Computed values

crystal & symmetry & case & method & remark & ω$_{max}$(Γ) [1/cm] & observed \\
\hline
anhydrite (CaO$_{4}$S) & - & (010) biaxial strain, ε = -4.5% & DFT-PBEsol & without LO-TO splitting & 1140 & unstrained CaO4S (Cmcm): highest zone-centre phonon 1160 cm⁻¹ (Raman) \\
AlGa$_{3}$N$_{2}$P$_{2}$ & Cmm2 & (001) biaxial strain, ε = +3.6% & MACE-MPA-0 (machine-learned potential) & without LO-TO splitting & 431 & - \\
SSeZn$_{2}$ & P3m1 & uniaxial [11$\bar{2}$0] strain of +2%, laterally clamped & DFT-PBEsol & without LO-TO splitting & 323 & - \\
alpha-CdIn$_{2}$Se$_{4}$ & - & uniaxial [100] strain of -3.6%, laterally clamped & DFT-PBEsol & without LO-TO splitting & 217 & - \\
L10 FeNi & P4/mmm & - & EAM (force field) & without LO-TO splitting & 297 & - \\
MnTe & P63/mmc & - & optB88-vdW & doubtful: it relaxed to a cell whose proportions differ from the given one's by over 8%; without LO-TO splitting & 163 & MnTe (F-43m): highest zone-centre phonon 190 cm⁻¹ (film, 17 K, Raman scattering) \\
BiNbO$_{4}$ & P$\bar{1}$ & - & DFT-PBEsol & without LO-TO splitting & 863 & highest zone-centre phonon 900 cm⁻¹ (powder, Raman scattering at room temperature) \\
S$_{2}$Zr & Fm$\bar{3}$m & - & MACE-MPA-0 (machine-learned potential) & without LO-TO splitting & 226 & S2Zr (1T trigonal, P-3m1): highest zone-centre phonon 334 cm⁻¹ (300 K, micro-Raman spectroscopy) \\